Simulation summary

Ru3CoNi8 (space group Pmmm); PBEsol (remark: doubtful); magnetization M: 0.20 Bohr magnetons per atom
VReS3Te (space group P3m1); vdW-DF2; magnetization M: 0.12 Bohr magnetons per atom
SrPbRu2O6 (space group Pmma), Pmma order with 33% unlike pairs; PBEsol; magnetization M: 0.33 Bohr magnetons per atom
MgFeCr4O8 (space group Imm2), +1.5% uniaxial strain along [100]; PBE; magnetization M: 0.29 Bohr magnetons per atom
VOCl, sheet; r2SCAN+rVV10; magnetization M: 0.67 Bohr magnetons per atom
VW2MoS8 (space group P3m1); rSCAN; magnetization M: 0.08 Bohr magnetons per atom
V2CN (space group P-3m1), spins ferromagnetic; LDA; magnetization M: 0.06 Bohr magnetons per atom
CoAg2Al (space group P3m1), at 15 GPa; TPSS; magnetization M: 0.26 Bohr magnetons per atom
SrCaFe2O6 (space group P4/mmm); PBE; magnetization M: 0.71 Bohr magnetons per atom
Bi2RuLaO6 (space group R3); rSCAN; magnetization M: 0.10 Bohr magnetons per atom
BaMn2SnO6 (space group P4/mmm); r2SCAN; magnetization M: 0.60 Bohr magnetons per atom
Fe2Mn (space group I4/mmm); r2SCAN; magnetization M: 2.59 Bohr magnetons per atom
Sr3CdFe2O6 (space group C2/m), +1.6% biaxial strain in the (100) plane; PBE; magnetization M: 0.56 Bohr magnetons per atom
Cs3MnF5 (space group P4/mbm); PBE+U; magnetization M: 0.56 Bohr magnetons per atom
Fe2CoPd5 (space group P4/mmm); SCAN; magnetization M: 1.29 Bohr magnetons per atom
inverse Heusler Mn2CoAl (space group F-43m), +2.4% biaxial strain in the (001) plane; PBE (remark: doubtful); magnetization M: 0.50 Bohr magnetons per atom [measured: unstrained Mn2CoAl (F-43m): saturation moment per atom 0.515 μB (polycrystal, 5 K, SQUID VSM magnetisation)]
CsNiGaF6 (space group Imma); PBE+U; magnetization M: 0.00 Bohr magnetons per atom
MoCo2 (space group P6_3/mmc), on the lattice of TaCo2; PBEsol (remark: doubtful); magnetization M: 0.72 Bohr magnetons per atom
Fe3Al3S4O4 (space group R3m); PBE; magnetization M: 0.74 Bohr magnetons per atom
Cr2VO5 (space group Cmcm); r2SCAN; magnetization M: 0.88 Bohr magnetons per atom
RuIrCo (space group P3m1), +1% uniaxial strain along [11-20]; PBEsol; magnetization M: 0.00 Bohr magnetons per atom
MoO2 (space group P4_2/mnm), on the lattice of PbO2; PBEsol; magnetization M: 0.67 Bohr magnetons per atom
Fe3Pt2Co3 (space group P-4m2), -1% biaxial strain in the (001) plane; PBE; magnetization M: 1.75 Bohr magnetons per atom
TiBiRu2O6 (space group R3), +3% biaxial strain in the (11-20) plane; PBEsol; magnetization M: 0.09 Bohr magnetons per atom
Co3Ga2Sn2 (space group Cm); PBE; magnetization M: 0.31 Bohr magnetons per atom
MnFeRh2 (space group P4/mmm); PW91; magnetization M: 0.00 Bohr magnetons per atom
FeBr2, 2D sheet; HSE06; magnetization M: 1.33 Bohr magnetons per atom
LaFeSe3 (space group Pm-3m); revPBE; magnetization M: 0.58 Bohr magnetons per atom
CuCrO2 (space group C2/m), +0.5% biaxial strain in the (001) plane; PBEsol; magnetization M: 0.00 Bohr magnetons per atom
PtCuCo (space group F-43m); PBEsol; magnetization M: 0.77 Bohr magnetons per atom
Sr2ZrRuO6 (space group I4/m), +0.8% uniaxial strain along [001]; optB88-vdW; magnetization M: 0.20 Bohr magnetons per atom
MnPtAgGa (space group F-43m); r2SCAN+rVV10; magnetization M: 1.04 Bohr magnetons per atom